GeBiSbTe4, sheet, +1% equibiaxial in-plane strain by revPBE -> energy difference ΔE with respect to the unstrained lattice 1.248 meV per atom, average in-plane stress (tensile positive) 0.947 N/m, reciprocal of the direction-averaged inverse hole effective mass 0.369 m_e
titanium mononitride (TiN) (Fm-3m), with the lattice vectors of ScN by GGA-PBEsol -> bulk modulus B 126 GPa; vs measured: unstrained TiN (rock-salt, Fm-3m): bulk modulus = 318 GPa
AlInPAs (P3m1), under biaxial strain of +1% in the (0001) plane by DFT-LDA -> energy difference ΔE with respect to the unstrained lattice 2.292 meV per atom, mean in-plane normal stress in the tension-positive convention 1.510 GPa
Na2ZnBr4 (Pnma), +0.8% biaxial strain in the (001) plane by GGA-PBEsol -> cell volume per atom 29.7 Å3/atom; vs measured: unstrained Na2ZnBr4 (Pnma): volume = 29.81 Å³/atom (diffraction)
MnAuRb<sub>2</sub>Cl<sub>6</sub> (P-3m1) by GGA-PBEsol -> average DOS within approximately ±0.2 eV of the Fermi level 0.492 states/eV per atom, spin polarization near E<sub>F</sub> 68.76 %, largest on-site spin moment 3.965 Bohr magnetons
Ge<sub>2</sub>BiSbTe<sub>5</sub> (R3m) by r2SCAN+rVV10 -> calculated direct band gap 0.309 eV
Zr<sub>3</sub>Si<sub>5</sub>C<sub>8</sub> (P3m1), under uniaxial strain of -1% in the [0001] direction by GGA-PBE -> wavenumber of the lowest-lying optical phonon at the Brillouin zone centre (negative if imaginary) -25.56 1/cm
cubic gallium(III) nitride, under biaxial strain of +2.4% in the (001) plane by GW (G0W0@PBE) -> calculated electronic band gap 2.59 eV; vs measured: unstrained GaN (cubic, F-43m): band gap = 3.23 eV (300 K)
ZnMg<sub>6</sub>O<sub>7</sub> (R-3m), under uniaxial strain of +1.6% in the [0001] direction by GGA-PBE -> reciprocal of the direction-averaged inverse hole effective mass 1.524 m_e, energy difference ΔE with respect to the unstrained lattice 2.260 meV per atom, uniaxial stress (tension positive) 4.929 GPa
manganese(II) sulfide (MnS) (P6<sub>3</sub>/mmc), P = 3 GPa by DFT-LDA (remark: doubtful) -> avg. Fermi velocity v<sub>F</sub> 1.953 10⁵ m/s
hexagonal close-packed ruthenium metal by GGA-PBEsol -> cell volume per atom 13.3 Å3/atom; vs measured: volume = 13.55 Å³/atom (diffraction)
zinc silicon nitride (ZnSiN<sub>2</sub>) (P-6m2) by PBE+D3(BJ) -> cell volume per atom 11.5 Å3/atom
chromium niobate (CrNbO<sub>4</sub>) (Cmcm), with the lattice vectors of CrVO<sub>4</sub> by r²SCAN -> largest on-site spin moment 2.822 Bohr magnetons
CuNiHf<sub>2</sub> (Amm2), under biaxial strain of +0.8% in the (010) plane by GGA-PBEsol (remark: doubtful) -> ε<sub>zz</sub> (z normal to the (010) plane) -1.063 %
KInS2 (R-3m) by GGA-PBEsol -> formation enthalpy -0.94 eV/atom
ordered Hf<sub>0.5</sub>Ti<sub>0.5</sub>O<sub>2</sub> (Pmmm), under uniaxial strain of -0.75% in the [010] direction by r²SCAN -> lattice constant a 3.106 angstrom, cell parameter along the b axis 6.600 angstrom, unit-cell edge length c 6.681 angstrom, ρ<sub>calc</sub> 7.040 g/cm3, average nearest-neighbor distance 1.997 angstrom, minimum distance from O to its nearest neighbors 1.950 angstrom; vs measured: unstrained Hf0.5Ti0.5O2 (Pbcn): density = 7.21 g/cm³